1. TiSn4S10 [C2/m, No. 12], two-dimensional (2D) nanosheet, layer count 1: PET-MAD-S 1.6+D3(BJ) (machine-learned potential) formation energy -0.71 eV per atom
2. Be3B2O6 [P4_2/mnm, No. 136]: MACE-MPA-0 (machine-learned potential) formation energy -2.49 eV per atom; vs measured: Be3B2O6 (phase not stated): formation enthalpy = -3104 kJ/mol (single crystal, 298 K, reaction calorimetry)
3. InTe (indium(II) telluride) [P6_3/mmc, No. 194], two-dimensional (2D) nanosheet, layer count 1: PBE+D3(BJ) formation energy -0.19 eV per atom
4. ordered Ga0.25In0.75As [R3m, No. 160]: MACE-MPA-0 (machine-learned potential) formation energy -0.25 eV per atom
5. CuO (copper monoxide) [P4_2/mmc, No. 131]: PBE+D3(BJ) (remark: doubtful: it includes the strain energy of another functional's geometry) formation energy -0.56 eV per atom; vs measured: CuO (monoclinic, C2/c): formation enthalpy = -157.3 kJ/mol
6. Ni3Sn4 [C2/m, No. 12]: DFT-PBEsol (remark: doubtful: it includes the strain energy of another functional's geometry) formation energy -0.28 eV per atom; vs measured: formation enthalpy = -168 kJ/mol (solution calorimetry in liquid tin)
7. PbZnSSe [P3m1, No. 156]: MACE-MPA-0+D3(BJ) (machine-learned potential) formation energy -0.47 eV per atom
8. Sn5PbS4Se2 [Amm2, No. 38]: MACE-MPA-0 (machine-learned potential) formation energy -0.43 eV per atom
9. marcasite-type copper diselenide: PBE+D3(BJ) (remark: doubtful: it includes the strain energy of another functional's geometry) formation energy -0.08 eV per atom; vs measured: formation enthalpy = -43.1 kJ/mol, or -0.149 eV per atom (at 298 K, by calorimetry)
10. MnP-type palladium monogermanide [Pnma, No. 62]: DFT-PBE formation energy -0.45 eV per atom
11. CaY2Te4 [P2/m, No. 10]: vdW-DF-cx formation energy -1.56 eV per atom
12. KAlF4 (potassium aluminium tetrafluoride) [P4/mbm, No. 127]: MS2 (remark: doubtful: it includes the strain energy of another functional's geometry) formation energy -3.27 eV per atom
13. VSn2S3Se3 [Cm], sheet, 1 layer: PBE+D3(BJ) formation energy -0.41 eV per atom
14. YScGeSiO7 [P1, No. 1]: SevenNet-0+D3(BJ) (machine-learned potential) formation energy -2.99 eV per atom
15. MnCoFe3Ni3 [P-4m2]: PET-OMat-S (machine-learned potential) formation energy 0.02 eV per atom
16. InGaS3 [R3c, No. 161]: MACE-MPA-0 (machine-learned potential) formation energy -0.49 eV per atom